compound, space group, case, functional, remark, calculated E_g^G₀W₀ [eV], experiment
Ga2Ba6TeO12, Fmmm, -, G0W0@r²SCAN, -, 4.48, -
AlBa3HO4, I4/mcm, -, G0W0@r²SCAN, -, 5.88, -
Al2Pr2SrO7, I4/mmm, against: Si, G0W0@r²SCAN, 4f levels left out, 5.45, -
GaZnIO6, P321, -, G0W0@r²SCAN, -, 3.49, -
PtBr2F2, Pmna, -, G0W0@r²SCAN, -, 1.86, -
Pt2Br3F5, P2/c, -, G0W0@r²SCAN, -, 2.83, -
PbTiO4, Pca21, -, G0W0@r²SCAN, -, 2.37, -
Ga3Al2O10As, R-3, -, G0W0@r²SCAN, -, 5.18, -
Tm8C3S6, P-31m, against: TiO2, G0W0@r²SCAN, 4f levels left out, 0.88, -
AlGaO3, Pna21, -, G0W0@r²SCAN, -, 6.52, "AlGaO3 (alloy, R-3c): band gap = 6.45 eV (film, XPS energy-loss onset)"
Ba3TeO6, R-3, -, G0W0@r²SCAN, -, 5.07, -
HfMgN2, I41/amd, -, G0W0@r²SCAN, -, 1.91, -